DFT results

Q: What does r2SCAN+U give for Mn5(AsO4)3Cl [P63/m]?
A: The volume is 12.6 Å³ per atom.
Experiment gives Mn5(AsO4)3Cl (P63/m) a volume of 12.53 Å³/atom (296 K, diffraction).

Task: estimate the r2SCAN+rVV10 result for tetragonal GaInLi2Se4 [I-4].
Answer: volume 24.4 Å³ per atom

Task: estimate the r2SCAN+rVV10 result for rhombohedral RhPm7Br12 [R-3].
Answer: volume 32.4 Å³ per atom

Q: What does r2SCAN give for CaCuSeF [P4/nmm]?
A: The volume is 16.3 Å³ per atom.